Calculated properties

Q: What does DFT-r2SCAN give for LaSc₄Ag₅ (space group P4/mmm, No. 123)?
A: The electrical resistivity due to phonon scattering at 300 K in the direction of highest conductivity (r²SCAN plus any spin-orbit coupling correction) is 28.28 uOhm cm.

Task: estimate the DFT-r2SCAN result for Pt₂Se₃ (space group R3̄m, No. 166).
Answer: magnetic moment 0.0 μ_B/atom

Q: What does derived from perturbation theory for the dielectric response (r²SCAN) give for ScInS3 (space group I41/amd)?
A: The largest principal refractive index is 2.52 and the ⟨Z*⟩(In) is 3.36 e.

Q: What does DFT-r2SCAN give for SrMnTeO₆ (space group P312, No. 149)?
A: The modulus of rigidity (G) is 54 GPa and the modulus of elasticity is 138 GPa.

Q: What does r²SCAN+U give for perovskite YTiO₃ (remark: without scattering by spins)?
A: The κL along a at 300 K (BTE, r2SCAN+U) is 6.32 W m⁻¹ K⁻¹, the b-axis lattice thermal conductivity κl at T = 300 K from Boltzmann transport theory at the r²SCAN+U level is 5.83 W m⁻¹ K⁻¹, the c-axis lattice thermal conductivity at 300 K from the Boltzmann transport equation with r2SCAN+U is 5.94 W m⁻¹ K⁻¹, the r2SCAN+U Boltzmann-transport lattice thermal conductivity κl along the highest-κ direction at 300 K is 6.32 W m⁻¹ K⁻¹ and the orientation-averaged κph at 300 K with all elements monoisotopic (Boltzmann transport, r2SCAN with a Hubbard U correction) is 6.05 W m⁻¹ K⁻¹.

Task: estimate the DFT-r2SCAN result for Ni₂PtSi₄ (space group R3̄m, No. 166).
Answer: magnetic moment 0.0 μ_B/atom

Task: estimate the r²SCANh result for La₄Ti₅Te₃O₂₄ (space group P1, No. 1).
Answer: calculated smallest valence-to-conduction band separation at the same k-point 3.17 eV, calculated SOC-corrected band gap 3.13 eV, ρ_calc 5.43 g/cm^3 and formation energy ΔEcp relative to the most competing phases 9 meV per atom

Task: estimate the r²SCAN, for the best-conducting or the mean polarisation result for Ti₃Ge (space group I4̄, No. 82) (remark: above a zero of ε1 at 0.11 eV that is too damped to count).
Answer: Epl of the lowest plasmon mode (best-conducting or average polarization) 17.89 eV

Q: What does r²SCAN+rVV10 give for α-RhBi₂?
A: The modulus of rigidity (G) is 46 GPa and the modulus of elasticity is 119 GPa.

Task: estimate the r²SCAN+U result for LaCoTeO₆ (space group P3̄1c, No. 163).
Answer: magnetic moment 0.0 μ_B/atom

Q: What does the Bethe-Salpeter equation for an X-ray absorption spectrum (on r²SCAN's bands) give for ordered Ba₀.₅Ca₀.₅F₂ (space group Cmc2₁, No. 36) (remark: at one of F's 4 sites)?
A: The F K-edge XANES first-peak cross section (BSE) is 1.64 Mb.

Task: estimate the DFT-HSE06 result for Rb₂Zn₅As₄ (space group Cmcm, No. 63).
Answer: calculated band-gap energy 1.0 eV

Task: estimate the DFT-r2SCAN result for BaLu₂Te₄ (space group Pnma, No. 62).
Answer: modulus of rigidity (G) 25 GPa and modulus of elasticity 62 GPa

Q: What does r²SCANh give for DyAgSe₂ (space group I4₁md, No. 109) (remark: without LO-TO splitting)?
A: The maximum zone-center phonon frequency (no LO-TO splitting) is 186 cm-1.

Q: What does DFT-r2SCAN give for Mg₄MnB₁₀ (space group P6/mmm, No. 191)?
A: The bulk modulus B0 is 160 GPa.

Q: What does DFT-r2SCAN give for Ca2Al3Sn (space group R-3m)?
A: The magnetic moment is 0.0 μ_B/atom.

Task: estimate the HSEsol result for Cd2Sn2As3P (space group C2).
Answer: calculated band-gap energy 0.5 eV

Task: estimate the DFT-r2SCAN result for Gd4SiS3 (space group R-3m).
Answer: magnetic moment 0.0 μ_B/atom

Task: estimate the r²SCAN+U result for copper germanate (CuGeO₃) (space group P2₁/c, No. 14).
Answer: bulk modulus B0 181 GPa
In experiments on CuGeO3 (orthorhombic, Pmma), the bulk modulus is 39.5 GPa (hydrostatic pressure medium, high-pressure X-ray diffraction).

Task: estimate the DFT-r2SCAN result for NdMg₅Bi₄ (space group P3̄m1, No. 164) (remark: 4f moments left out).
Answer: magnetic moment 0.0 μ_B/atom

Task: estimate the Boltzmann equation in the hybrid HSE06 result for NaBi₂FeO₆ (space group R3, No. 146) (temperature: 300) (remark: without scattering by spins).
Answer: direction-averaged lattice thermal conductivity κ_lat at 300 K from the HSE06 phonon BTE 2.67 W m⁻¹ K⁻¹, HSE06 lattice thermal conductivity along the least conductive direction at 300 K 2.52 W m⁻¹ K⁻¹ and κL,max/κL,min (HSE06, 300 K) 1.09

Q: What does a learned potential, harmonic, on a structure that the potential relaxed and DFT didn't give for TaTc (space group Pm3̄m, No. 221)?
A: The lowest Γ-point optical phonon frequency from a machine-learned potential (negative if imaginary) is 196 cm-1, the maximum phonon frequency at Γ from a machine-learned interatomic potential (no NAC) is 196 cm-1, the lowest vibrational wavenumber among modes that double the unit cell (machine-learned force field, negative when imaginary) is 110 cm-1, the frequency of the most unstable phonon mode with a machine-learned interatomic potential (negative, or 0 if all modes are stable) is 0 cm-1, the highest phonon frequency from a machine-learned interatomic potential is 260 cm-1 and the mean phonon frequency ⟨ω⟩ (MLIP) is 184 cm-1.

Q: What does r²SCAN linear response, Monte Carlo give for Ru2FeSi (space group Fm-3m) (transition: Curie)?
A: The Curie temperature from linear-response exchange parameters is 645 K.

Task: estimate the r²SCAN+U result for haydeeite (Cu₃Mg(OH)₆Cl₂).
Answer: cell volume per atom 11 A^3/atom
In experiments on Cu3Mg(OH)6Cl2 (P-3m1), the volume is 10.88 Å³/atom (293 K, diffraction).